First-principles data

At the HSE06 level, bromine incorporated on the oxygen sublattice (BrO) (site 3 of 4) in orthorhombic lanthanum tantalate (1 in every 16 substituted) (remark: doubtful: it includes the strain energy of another functional's geometry) shows a ΔE_sub of 5.8 eV. At the HSE06 level, Mn substituting for Sn in 4H-SnS2 [P63mc] (1 in 18) shows a computed largest eigenvalue gap in the neighborhood of the Fermi level of 1.608 eV, a computed HOMO-LUMO energy gap ΔE_HL of 1.608 eV, a total magnetization of the cell of 3 μ_B and a maximum local spin moment of 3.543 μ_B. Experiment gives undoped SnS2 (4-layer polytype, P63mc) a band gap of 2.22 eV (optical absorption). According to PET-OMat-S (machine-learned potential), intermetallic WMo2Co2 [I4mm] has a compression modulus of 237 GPa. According to MACE-MPA-0 (machine-learned potential), Mn substituting for Mg in MgZr3Ti2 [P4/mmm] (1 in 4) has a ΔE_sub of 0.9 eV. At the PET-OMat-S (machine-learned potential) level, intermetallic Ta3NbMo2 [P4/mmm] shows a Hill shear modulus of 47.25 GPa, an isotropic Young's modulus in the Voigt–Reuss–Hill (VRH) scheme of 131.6 GPa, a C11 of 303.8 GPa, a C12 of 162.3 GPa, a C13 of 155.6 GPa and a C33 of 291.5 GPa. At the PBEsol level, Cs2IrBr5 [P4/mmm] shows an electronic density of states near the Fermi level (within about 0.4 eV) of 0.737 states/eV per atom, a spin polarisation in the vicinity of the Fermi level of -21.07 % and a maximum local spin moment of 0.397 μ_B. According to HSE06, arsenic incorporated on the selenium sublattice (AsSe) (next to 1 Cu and 3 Mn) in sodium copper manganese selenide NaCuMnSe2 [Cm] (1 in every 12 substituted) has a computed largest eigenvalue gap in the neighborhood of the Fermi level of 1.455 eV, a computed HOMO-LUMO energy gap ΔE_HL of 0.000 eV, a total magnetization of the cell of 1 μ_B and a maximum local spin moment of 4.387 μ_B. At the PBEsol level, chromium incorporated on the molybdenum sublattice (CrMo) (site 4 of 5) in intermetallic TiNbMo5 [Fmm2] (doped with 5% chromium) shows an electronic density of states near the Fermi level (within about 0.4 eV) of 0.828 states/eV per atom. According to rev-vdW-DF2, the (10-11) surface of TiAg2 [P6/mmm] (4.5 Å film) has a computed bandgap of 0.0 eV. At the BEEF-vdW level, the indium iron fluoride InFeF3 [Pm-3m] shows an electronic density of states near the Fermi level (within about 0.4 eV) of 0.690 states/eV per atom, a spin polarisation in the vicinity of the Fermi level of -100 % and a maximum local spin moment of 3.684 μ_B. According to AM05, V-phase Sc2AlSi2 has an electronic density of states near the Fermi level (within about 0.4 eV) of 0.383 states/eV per atom. According to HISS, the (11-20) surface of As2 Co1 O6 [P-31m] (9.6-Å-thick slab) (remark: not the ground state) has an E_vac − E_VBM of 9.3 eV. According to OFR2, a neutral missing copper atom (VCu) in copper mercury indium selenide CuHg2InSe4 [Cm] (supercell size: 32 atoms, reference: pure elements) (remark: doubtful: it includes the strain energy of another functional's geometry) has a formation energy of 0.6 eV. According to r2SCAN+D3(BJ), Bi substituting for Te (site 2 of 6) in CsSiTe3 [Cc] (1 in 24) has a total magnetization of the cell of 1 μ_B and a maximum local spin moment of 0.304 μ_B. According to LDA, Ge1 In1 Sb1 Te4 [R3m] has a computed HOMO-LUMO energy gap ΔE_HL of 0.072 eV. According to r2SCAN-L, neutral nitrogen in an interstitial position (N_{i}) in intermetallic Mg2Ir3Zn3 [Amm2] (periodic cell with 24 atoms) has an electronic density of states near the Fermi level (within about 0.4 eV) of 0.497 states/eV per atom.